DFT results

PET-OMAD-S (machine-learned potential) gives α-AlH3 (-1% strain applied along the [0001] axis) an energy relative to the unstrained cell of 0.132 meV/atom and a uniaxial stress, positive in tension of -0.650 GPa.
PET-OMat-S (machine-learned potential) gives Mg1 Na2 Sn1 in P63/mmc ((0001) plane strained biaxially by -1.5%) (remark: without LO-TO splitting) a highest zone-center phonon frequency of 242 cm⁻¹.
r2SCAN predicts that tetragonal CsO2 in I4/mmm (-1% biaxial strain in the (001) plane) has a lattice constant a of 4.325 Å, a lattice constant c of 7.252 Å, a density of 4.036 g/cm³, a mean distance to the nearest neighbour of 1.873 Å and a strain normal to the (001) plane of 0.158 %. Measurements on unstrained CsO2 (C11a, I4/mmm) find a density of 3.77 g/cm³. Measurements on unstrained CsO2 (CaC2 type, I4/mmm) find a = 6.29 Å (larger face-centred tetragonal cell).
PBE0@PBE gives ordered Si0.625Ge0.375 in P-43m ((111) plane strained biaxially by -1.2%) a calculated smallest direct gap of 1.557 eV.
MACE-MPA-0 (machine-learned potential) predicts that Cd1 O3 Sn1 in Cm has a bulk modulus of 132 GPa. In the lab, Cd1 O3 Sn1 (phase not stated) shows a bulk modulus of 185 GPa.
vdW-DF-cx predicts that Nb1 S2 Se2 W1 in P3m1 has a calculated band gap of 0.00 eV.
PBE predicts that rock-salt ZrN in Fm-3m has a formation energy of -1.76 eV per atom. Experimentally, ZrN (Fm-3m) has a formation enthalpy of -372 kJ/mol (298 K).
PET-OMAD-S (machine-learned potential) predicts that Al1 Ga1 N4 Sc2 in P4/mmm has a volume of 10.2 Å³ per atom.
PBE gives Li3 P1 S2 Se2 in P-421m (ordering with Cmm2 symmetry, 29% of pairs unlike) a mean electron effective mass of 0.71 electron masses.
PBE+D3(BJ) predicts that carobbiite (KF) (+1% strain applied along the [001] axis) (remark: without LO-TO splitting) has a highest zone-center phonon frequency of 186 cm⁻¹. As measured, unstrained KF (Fm-3m) has a highest zone-centre phonon of 185.8 cm⁻¹.
SCAN gives IrCuAl in Fmmm (remark: doubtful: it relaxed to a cell whose proportions differ from the given one's by over 8%) a density of states within about 0.2 eV of the Fermi level of 0.372 states/eV per atom.
PET-MAD-S 1.6 (machine-learned potential) predicts that C4 Pd1 Pt1 Rb4 in P-3m1 has a volume of 25.9 Å³ per atom.